- Sn2SSe (space group R-3m), -0.5% biaxial strain in the (11-20) plane: DFT (PBEsol) (remark: without LO-TO splitting) highest zone-center phonon frequency 183 cm⁻¹
- Rh₂CoNiAl₄ (space group #123): PET-OMat-S (machine-learned potential) bulk modulus 175 GPa
- Ba2ScTaO6 (space group P4/mmm), -2.4% biaxial strain in the (001) plane: DFT (PBEsol) calculated band gap 1.1 eV [lab value: unstrained Ba2ScTaO6 (Fm-3m): band gap 4.66 eV (powder, diffuse reflectance)]
- TiMoS₄ (space group #187), (0001)-plane biaxial strain: +1.5%: r²SCAN+D3(BJ) lattice constant a 3.292 Å, lattice constant c 12.07 Å, density 3.987 g/cm³, mean distance to the nearest neighbour 2.426 Å, shortest distance from Ti to its first shell of neighbours 2.423 Å, longest distance from Ti to its first shell of neighbours 2.423 Å
- ordered Cd₀.₅Zn₀.₅Te (space group #115): DFT (PBE) (remark: without LO-TO splitting) highest zone-center phonon frequency 159 cm⁻¹
- ordered PbSnI₃.₅Br₀.₅, 2D slab, ε_biax = +2% in plane: DFT (PBEsol) (remark: doubtful) electron affinity 4.1 eV
- Ge₅C₃ (space group #215): DFT (r2SCAN) calculated band gap 0.0 eV
- ordered Si₀.₅Sn₀.₅ (space group #8): DFT (PBE) volume 28 Å³ per atom
- Ga₂PBr (space group #187): DFT (LDA) (remark: doubtful: it includes the strain energy of another functional's geometry) formation energy -0.2 eV per atom
- GaAl₅N₃P₃ (space group #8): DFT (r2SCAN) calculated smallest direct gap 0.758 eV
- ordered CuIn₀.₇₅Ga₀.₂₅O₂ (space group #10): r²SCAN+D3(BJ) (remark: doubtful) hole mass (harmonic mean over directions) 2.854 m_e
- SnPbSi₂Ge₄ (space group #82), (001)-plane biaxial strain: -1%: DFT (PBEsol) energy relative to the unstrained cell 1.741 meV/atom, mean in-plane stress, positive in tension -1.095 GPa